Simulation summary

formula  symmetry  method  remark  result  experiment
Ba<sub>2</sub>MoO<sub>4</sub>  I4/mmm, #139  r2SCAN  -  volumetric mass density 6.57 g/cm^3; energy relative to the most stable decomposition products -18 meV atom⁻¹; atomisation energy per atom 5.71 eV/atom; density of states at the Fermi level 0.19 per eV per atom  -
LuAc<sub>2</sub>ScO<sub>6</sub>  P2<sub>1</sub>/c, #14  HSE06  -  E<sub>f</sub> -3.60 eV/atom  -
A15 V<sub>3</sub>Ga  Pm-3n, #223  PBEsol  -  V/N 13.2 A^3/atom  -
NaHfTaWO8  I-4  HSE06  -  computed E<sub>g</sub> 4.71 eV  -
trigonal Mg<sub>3</sub>As<sub>2</sub>  -  r2SCAN  -  V/N 21.2 A^3/atom  Mg3As2 (Pn-3m): volume = 22.70 Å³/atom (diffraction)
Li2Ru  Ibam  r2SCAN+rVV10  -  E<sub>f</sub> 0.28 eV/atom  -
CaCdBrF3  R3m  r2SCAN  -  V/N 17.4 A^3/atom  -
KNaAg<sub>2</sub>(CO<sub>3</sub>)<sub>2</sub>  P1, #1  r2SCAN  -  E<sub>f</sub> -1.36 eV/atom  -
Pb<sub>3</sub>EuCl<sub>8</sub>  R-3m, #166  r2SCAN+rVV10  the crystal is unstable  ΔE for Cl<sub>2</sub> release 4.01 eV per molecule  -
Ca<sub>5</sub>Mo<sub>2</sub>As<sub>4</sub>S<sub>2</sub>  C2/m, #12  r2SCAN  -  computed minimum vertical gap between the valence and conduction bands 0.46 eV  -
KV<sub>2</sub>O<sub>4</sub>  C2/m, #12  PBE  -  magnetization M 0.43 Bohr magnetons per atom  -
Ba2Be2SbAs3  Imm2  PBE  -  magnetization M 0.00 Bohr magnetons per atom  -
CsKVF<sub>7</sub>  Pmmn, #59  r2SCAN+U  -  magnetization M 0.00 Bohr magnetons per atom  -
VF<sub>3</sub>  Fd-3m, #227  r2SCAN+U  -  volumetric mass density 2.57 g/cm^3; energy relative to the most stable decomposition products 15 meV atom⁻¹  VF3 (rhombohedral, R-3c): density = 3.46 g/cm³ (X-ray)
MoRe3P2  Pmn21  r2SCAN  -  magnetization M 0.00 Bohr magnetons per atom  -
CaSnO<sub>3</sub>  Pnma, #62  r2SCANh  -  computed E<sub>g</sub> 4.18 eV  optical gap = 4.44 eV (at an unstated temperature)
CsLuTe<sub>2</sub>  I4/mcm, #140  r2SCAN+rVV10  -  volumetric mass density 5.71 g/cm^3; energy relative to the most stable decomposition products 173 meV atom⁻¹; atomisation energy per atom 4.00 eV/atom  -
CsAg<sub>3</sub>Se<sub>2</sub>  C2/m, #12  r2SCAN  -  r2SCAN-calculated ε<sub>inf</sub> 7.34  -
MnSiB  Pmn2<sub>1</sub>, #31  PBE  -  E<sub>f</sub> -0.08 eV/atom  -
RaNpO3  Imma  PBE  -  volumetric mass density 9.63 g/cm^3; atomisation energy per atom 6.08 eV/atom; density of states at the Fermi level 1.05 per eV per atom  -
KLuHf2O6  P-3m1  PBE  -  magnetization M 0.00 Bohr magnetons per atom  -
CdS  P6<sub>3</sub>/mmc, #194  PBE  -  E<sub>f</sub> -0.48 eV/atom  CdS (ZnS type): formation enthalpy = -162 kJ/mol
Ta<sub>3</sub>OsCu<sub>2</sub>Si<sub>3</sub>  Amm2, #38  PBE  -  volumetric mass density 12.01 g/cm^3; energy relative to the most stable decomposition products 114 meV atom⁻¹; atomisation energy per atom 6.30 eV/atom; density of states at the Fermi level 0.70 per eV per atom  -
Li<sub>4</sub>BeFeN<sub>4</sub>  I222, #23  r2SCAN  -  largest site-resolved magnetic moment 1.35 μB; μ<sub>0M</sub> 0.00 T; energy of the lowest non-ferromagnetic order relative to the ferromagnetic state -40 meV per magnetic atom  -